compound & symmetry & system & experimental value & theory & remark & theoretical band gap [eV] \\
\hline
zirconium disulfide & P2$_1$/c, monoclinic & (001)-oriented surface, 12.4 Å thick & bulk ZrS2 (P-3m1): band gap = 1.82 eV & HSE06@PBE & - & 2.02 \\
NbCrN$_2$ & P3m1, trigonal & - & - & DFT (r2SCAN) & - & 0.00 \\
Mg3SeTe2 & Immm & - & - & DFT (PBEsol) & - & 0.45 \\
ordered InSe$_{0.5}$S$_{0.5}$ & R3m, rhombohedral & isolated sheet, 3-layer slab & - & HSE06@PBE & - & 1.53 \\
SnGeO4 & P21/c & (010) surface, 7.0 Å film & - & HSE06@PBE & - & 3.15 \\
HfZrS4 & C2/m & sheet, 1 layer & - & PBE0@PBE & - & 2.80 \\
tin disulfide & Fd-3m, cubic & (001)-oriented surface, 5.2 Å thick & bulk SnS2 (P-3m1): band gap = 2.31 eV & hybrid DFT (HSE06) & - & 2.30 \\
GeSi$_2$N$_4$ & P2$_1$/m, monoclinic & - & - & DFT (LDA) & - & 3.73 \\
K3NaTe2 & P-4m2 & - & - & DFT (LDA) & - & 2.06 \\
LiBiCl4 & C2/m & sheet, 3 layers & - & LDA (VWN) & - & 2.67 \\
cesium hexafluorobismuthate & - & film with its surfaces parallel to the (11-20) planes, ~8 Å thick, outermost F replaced by Br & - & HSE06@PBE & - & 3.12 \\
alpha-SnSe & Pnma & sheet, 2 layers & SnSe (alpha phase monolayer, staggered black-phosphorus type, Pnma): band gap = 2.12 eV (monolayer, film, 4.2 K, scanning tunneling spectroscopy) & HSE06@PBE & - & 1.25 \\
molybdenum phosphide & P6$_3$/mmc, hexagonal & (11-20)-oriented surface, 8.0 Å thick & bulk MoP (P-6m2): band gap = 0 eV (a metal, no gap) & DFT (r2SCAN) & - & 0.00 \\
lacunar spinel Mo$_4$GaS$_8$ & F-43m, cubic & (001)-oriented surface, 9.7 Å thick & - & r²SCAN+D3(BJ)-ATM & doubtful: so small a gap may close between the k-points & 0.07 \\
Fe$_2$Co & - & film with its surfaces parallel to the (010) planes, ≈8-Å-thick layer, film plane {110} in the underlying cubic frame, outermost Fe exchanged for Mn & - & DFT (r2SCAN) & - & 0.00 \\
2H-NbS2 & P63/mmc & sheet, 1 layer & bulk NbS2 (2H, P63/mmc): band gap = 0 eV (a metal, no gap) & vdW-DF-C09 & - & 0.00 \\